{"formula": "NbTaC", "sg": "P3m1", "case": "neutral Nb vacancy, 27-atom cell, μ_i = μ_i(pure element)", "xc": "PET-OMat-S (machine-learned potential)", "defect formation energy [eV]": 4.20}
{"formula": "PbBrI", "sg": "R3m", "xc": "HSE06@PBE", "calculated smallest direct gap [eV]": 3.089}
{"formula": "AlMn3", "sg": "Fm-3m", "xc": "GGA-PBE", "remark": "not the ground state; doubtful: the run may have ended in a false, metastable or unconverged electronic or spin state", "net moment [μB/atom]": 0.71}
{"formula": "AuZr2", "sg": "I4/mmm", "xc": "LDA", "calculated band gap [eV]": 0.00}
{"formula": "Sb4SSeTe4", "sg": "Pm", "xc": "PBE+D3(BJ)", "volume [Å³/atom]": 29.1}
{"formula": "brucite-type H2NiO2", "case": "atomically thin sheet, 2 monolayers", "xc": "rev-vdW-DF2", "cleavage energy [J/m2]": 0.55}
{"formula": "Cd3ZnTe3Se", "sg": "R3m", "xc": "LDA", "mean electron mass [m_e]": 0.05}
{"formula": "TiVO4", "sg": "Cmmm", "xc": "SevenNet-0 (machine-learned potential)", "volume [Å³/atom]": 10.5}
{"formula": "2H-GaCuO2", "sg": "P63/mmc", "case": "neutral Cu vacancy, 32-atom cell, from the pure elements", "xc": "GGA-PBE", "defect formation energy [eV]": 0.95}
{"formula": "AlInGaN3", "sg": "C2/m", "xc": "GGA-PBEsol", "calculated band gap [eV]": 1.38}
{"formula": "SnSSe", "sg": "P3m1", "case": "Te atom occupying a S lattice site (site 2 of 3), site fraction 1/12", "xc": "PBE+D3(BJ)", "calculated widest gap near the Fermi level [eV]": 0.506, "calculated gap between filled and empty levels [eV]": 0.506, "expt.": "SnSSe (alloy, P-3m1): band gap 1.59 eV (nanostructure, diffuse reflectance)"}
{"formula": "ZrTiO4", "sg": "P2/c", "xc": "HSEsol", "calculated smallest direct gap [eV]": 4.276, "expt.": "ZrTiO4 (alloy, Pbcn): band gap 3.65 eV (diffuse reflectance at room temperature)"}
{"formula": "MoSeTe", "case": "sheet", "xc": "GGA-PBE", "remark": "doubtful", "electron affinity [eV]": 3.77}
{"formula": "Cd3MgS2Te2", "sg": "R3m", "xc": "GGA-PBEsol", "shear modulus (Hill average) [GPa]": 14.34, "Young's modulus (Hill average) [GPa]": 39.09, "elastic constant C11 [GPa]": 70.27, "elastic constant C12 [GPa]": 37.18, "elastic constant C13 [GPa]": 33.67, "elastic constant C33 [GPa]": 78.20}
{"formula": "WNbVTaO8", "sg": "Imm2", "case": "(100) surface, 10.0-Å-thick slab", "xc": "GGA-PBEsol", "calculated band gap [eV]": 0.00}
{"formula": "In6As3Sb2P", "sg": "P31m", "xc": "GGA-PBEsol", "highest zone-centre vibration of the computed cell [cm⁻¹]": 307.0, "energy of mixing from In2AsSb and In2AsP in the P3m1 structure [meV/atom]": -4.829}